Calculated properties

r2SCAN+rVV10 predicts that orthorhombic PdCo2RuSi8 (Pmmm, #47) has a cell volume per atom of 13.7 Å^3/atom.
CHGNet 0.3.0 (machine-learned potential) gives monoclinic ordered Si2.5Ge0.5N4 (Cc, #9) ((001) plane strained biaxially by -1%) a cell volume per atom of 10.8 Å^3/atom.
DFT-PBE gives tetragonal BiScO2Te (I4mm, #107) a cell volume per atom of 18.8 Å^3/atom.
DFT-PBE gives rock-salt ZrC (Fm-3m) (+4.5% uniaxial strain along [001]) a cell volume per atom of 13.5 Å^3/atom. Measurements on unstrained ZrC (Fm-3m) find a volume of 12.98 Å³/atom (298 K, diffraction).
DFT-PBE predicts that Ta2NbWC3 (R3m) (at 10 GPa) has a cell volume per atom of 11.8 Å^3/atom.
PET-OMat-S (machine-learned potential) predicts that L10 NiCu (P4/mmm) (+0.5% uniaxial strain along [110]) has a cell volume per atom of 11.2 Å^3/atom.
MACE-MPA-0 (machine-learned potential) predicts that trigonal ordered Si0.25Ge0.75 (P3m1, #156) ((0001) plane strained biaxially by -1.5%) has a cell volume per atom of 22.1 Å^3/atom.
GFN1-xTB (tight binding) gives monoclinic ordered Ga1.5Al0.5O3 (Cm, #8) ((100) plane strained biaxially by -0.8%) a cell volume per atom of 11.0 Å^3/atom.
optB86b-vdW gives TaC (F-43m) a cell volume per atom of 14.0 Å^3/atom. In experiments on TaC (Fm-3m), the volume is 11.04 Å³/atom (diffraction).
DFT-PBEsol predicts that rhombohedral TaScC2 (R-3m, #166) ((0001) plane strained biaxially by +0.8%) has a cell volume per atom of 11.6 Å^3/atom.
SevenNet-0 (machine-learned potential) predicts that YScO3 (Pnma) has a cell volume per atom of 12.6 Å^3/atom.
DFT-PBEsol gives rhombohedral W2Ta3C5 (R-3m, #166) (at p = 2 GPa) a cell volume per atom of 10.6 Å^3/atom.
MACE-MPA-0 (machine-learned potential) predicts that orthorhombic Mo5B6 (Cmmm, #65) ((001) plane strained biaxially by -1.5%) has a cell volume per atom of 9.8 Å^3/atom.
rev-vdW-DF2 predicts that monoclinic PdHfSe4 (P2/m, #10) has a cell volume per atom of 22.7 Å^3/atom.
DFT-PBE gives KBiNb2O6 (P4/mmm) (at 10 GPa) a cell volume per atom of 12.6 Å^3/atom.
DFT-PBEsol gives orthorhombic MoPbS4 (Cmmm, #65) a cell volume per atom of 23.3 Å^3/atom.